Computed values

## rhombohedral PbSb<sub>2</sub>Te<sub>4</sub> (R-3m, no. 166)
r²SCAN+rVV10 results
ΔE<sub>f</sub>: -0.23 eV per atom

## monoclinic YSc<sub>4</sub>AlN<sub>6</sub> (Cm, no. 8)
DFT-LDA results
remark: doubtful: it includes the strain energy of another functional's geometry
ΔE<sub>f</sub>: -2.29 eV per atom

## rhombohedral AlInO<sub>3</sub> (R3c, no. 161)
SevenNet-l3i5 (machine-learned potential) results
ΔE<sub>f</sub>: -2.23 eV per atom

## trigonal Si<sub>2</sub>CGe (P3m1, no. 156)
SevenNet-0 (machine-learned potential) results
ΔE<sub>f</sub>: 0.38 eV per atom

## rhombohedral NiAu (R-3m, no. 166)
DFT (PBEsol) results
remark: doubtful: it includes the strain energy of another functional's geometry
ΔE<sub>f</sub>: 0.24 eV per atom

## Cd4Se3S (P-43m)
revPBE+D3(BJ) results
ΔE<sub>f</sub>: -0.59 eV per atom

## monoclinic HfTiS<sub>2</sub>Se<sub>2</sub> (Pm, no. 6), 2D sheet, 1-layer
rev-vdW-DF2 results
ΔE<sub>f</sub>: -1.38 eV per atom

## orthorhombic TaNbW<sub>2</sub>O<sub>8</sub> (Cmm2, no. 35)
DFT (PBEsol) results
ΔE<sub>f</sub>: -2.33 eV per atom

## wurtzite AlAs (P6<sub>3</sub>mc, no. 186)
r2SCAN meta-GGA results
remark: doubtful: it includes the strain energy of another functional's geometry
ΔE<sub>f</sub>: -0.62 eV per atom
measured: AlAs (F-43m): formation enthalpy = -27 kcal/mol

## cubic Co<sub>3</sub>NiH<sub>4</sub> (Pm-3m, no. 221)
PET-OMat-S (machine-learned potential) results
ΔE<sub>f</sub>: 0.02 eV per atom

## orthorhombic Zr<sub>4</sub>NbC<sub>3</sub>N<sub>2</sub> (Imm2, no. 44)
DFT (PBEsol) results
ΔE<sub>f</sub>: -1.30 eV per atom

## orthorhombic BAl<sub>3</sub>Sb<sub>2</sub>As<sub>2</sub> (Amm2, no. 38)
PET-OMAD-S (machine-learned potential) results
ΔE<sub>f</sub>: -0.01 eV per atom

## tetragonal SrTiO3 (I4/mcm)
DFT (PBE) results
ΔE<sub>f</sub>: -3.16 eV per atom
measured: SrTiO3 (Pm-3m): formation enthalpy = -1671 kJ/mol, or -3.463 eV/atom (298 K, Kubaschewski's thermochemical tables)

## trigonal NbVC (P3m1, no. 156)
DFT (PBE) results
ΔE<sub>f</sub>: -0.48 eV per atom

## orthorhombic Ba<sub>3</sub>CaZn<sub>2</sub>N<sub>4</sub> (Amm2, no. 38)
DFT (PBE) results
ΔE<sub>f</sub>: -0.45 eV per atom

## tetragonal PtNiGeSi (P4mm, no. 99)
DFT-LDA results
remark: doubtful: it includes the strain energy of another functional's geometry
ΔE<sub>f</sub>: -0.39 eV per atom

## cubic Ca<sub>2</sub>ZrTiO<sub>6</sub> (Fm-3m, no. 225)
SevenNet-0 (machine-learned potential) results
ΔE<sub>f</sub>: -3.10 eV per atom

## monoclinic SnGeSi<sub>2</sub>O<sub>8</sub> (C2, no. 5)
DFT (PBE) results
remark: doubtful: it includes the strain energy of another functional's geometry
ΔE<sub>f</sub>: -2.10 eV per atom

## skippenite (Bi<sub>2</sub>Se<sub>2</sub>Te) (R-3m, no. 166)
PBEsol+D3 results
remark: doubtful: it includes the strain energy of another functional's geometry
ΔE<sub>f</sub>: -0.29 eV per atom
measured: formation enthalpy = -128 kJ/mol

## orthorhombic Mo<sub>3</sub>Fe<sub>3</sub>Ge<sub>2</sub> (Pmmm, no. 47)
SevenNet-0 (machine-learned potential) results
remark: doubtful: it relaxed to a cell whose proportions differ from the given one's by over 8%
ΔE<sub>f</sub>: -0.09 eV per atom

## SnSiGe2O8 (Immm)
SevenNet-l3i5+D3(BJ) (machine-learned potential) results
ΔE<sub>f</sub>: -1.90 eV per atom

## 2H-TaS<sub>2</sub> (P6<sub>3</sub>/mmc, no. 194), 2D sheet, 1-layer
r²SCAN+rVV10 results
remark: doubtful: it includes the strain energy of another functional's geometry
ΔE<sub>f</sub>: -1.19 eV per atom

## MgCuO2 (P2_1/m, monoclinic)
r²SCAN+D4 results
remark: doubtful: it includes the strain energy of another functional's geometry
ΔE<sub>f</sub>: -1.84 eV per atom

## NbSeSBr2 (P-1), two-dimensional structure, 1-layer-thick film
PBE+D3(BJ) results
ΔE<sub>f</sub>: -0.90 eV per atom

## tetradymite-type Sb2SeTe2 (R-3m)
PBE+D3(BJ) results
ΔE<sub>f</sub>: -0.20 eV per atom

## monoclinic K<sub>4</sub>Se<sub>5</sub>S (Cm, no. 8)
DFT (PBEsol) results
ΔE<sub>f</sub>: -0.79 eV per atom

## rhombohedral Cd<sub>3</sub>GeS<sub>4</sub> (R3m, no. 160)
MACE-MPA-0 (machine-learned potential) results
ΔE<sub>f</sub>: -0.45 eV per atom

## trigonal Sn<sub>2</sub>W<sub>2</sub>S<sub>4</sub>Te<sub>3</sub>Se (P3m1, no. 156)
rVV10 results
ΔE<sub>f</sub>: -0.19 eV per atom

## CaMgF4 (Cmmm)
DFT (PBEsol) results
remark: doubtful: it includes the strain energy of another functional's geometry
ΔE<sub>f</sub>: -3.70 eV per atom

## orthorhombic Al<sub>3</sub>GaP<sub>2</sub>As<sub>2</sub> (Fmm2, no. 42)
r²SCAN+D3(BJ) results
remark: doubtful: it includes the strain energy of another functional's geometry
ΔE<sub>f</sub>: -0.61 eV per atom

## rock-salt ZrN (Fm-3m, no. 225)
vdW-DF results
remark: doubtful: it includes the strain energy of another functional's geometry
ΔE<sub>f</sub>: -1.95 eV per atom
measured: formation enthalpy = -365.5 kJ/mol (B1)

## wurtzite GaN (P6<sub>3</sub>mc, no. 186)
PBE+D3 results
remark: doubtful: it includes the strain energy of another functional's geometry
ΔE<sub>f</sub>: -0.67 eV per atom
measured: formation enthalpy = -100 kJ/mol